Crystal; Space group; System; Method; Remark; net spin moment [μB/atom]; measured
Mo3Rh2Co; P-6m2; -; mBEEF; -; 0.16; -
Hf2MnFeRu4; I4/mmm; on the lattice of Ta2MnFeRu4; HSE06; -; 0.98; -
Mn2AlSi; Immm; -; optB88-vdW; -; 0.96; -
CuSeO3; P-1; at 4 GPa; rVV10; not the ground state; 0.20; CuSeO3 (Pnma) at ambient pressure: saturation moment per atom = 0.14 μB (powder, magnetometry)
Co3NiMn4; Im-3m; -; HISS; -; 2.75; -
FeAuF6; R-3; +0.8% biaxial strain in the (10-10) plane; r²SCAN; -; 0.38; -
Heusler Co2FeSi; -; -2.4% uniaxial strain along [001]; LDA; -; 1.16; unstrained Co2FeSi (Fm-3m): saturation moment per atom = 1.468 μB
Au2RuBr6; R-3; on the lattice of Ag2RuBr6; r²SCAN+rVV10; -; 0.22; -